Calculated properties

- CoSb2S2O4F12 (P-1): r2SCAN+U+rVV10 magnetic moment 0.1 μ_B/atom
- C$_{8}$H$_{7}$Co$_{2}$O$_{6}$P (#9): r2SCAN+rVV10 magnetic moment 0.0 μ_B/atom
- C$_{8}$H$_{7}$EuO$_{9}$S (#2): r2SCAN+rVV10 magnetic moment 0.2 μ_B/atom
- Ca2MnGaO5 (Ima2): r2SCAN meta-GGA magnetic moment 0.4 μ_B/atom
- half-Heusler NiMnSb (#216): r2SCAN meta-GGA magnetic moment 1.4 μ_B/atom; vs observed: saturation moment per atom 1.283 μB
- CrCs$_{2}$Cl$_{4}$ (#139): r2SCAN+rVV10 magnetic moment 0.6 μ_B/atom
- MoSnO$_{2}$ (#13): r2SCAN+U+rVV10 magnetic moment 0.0 μ_B/atom
- La$_{3}$P$_{2}$ (#164): r2SCAN+rVV10 magnetic moment 0.1 μ_B/atom